formula, symmetry, measured, functional, result
rhombohedral WCl6, R-3, "a = 6.09, c = 16.68 Å (α)", DFT (r2SCAN), lattice constant a 6.250 Å; lattice parameter c 17.104 Å
C15 NbCr2, Fd-3m, bulk modulus = 229.4 GPa (experiment quoted from Chu et al. 1995), DFT-PBE, bulk modulus B 229 GPa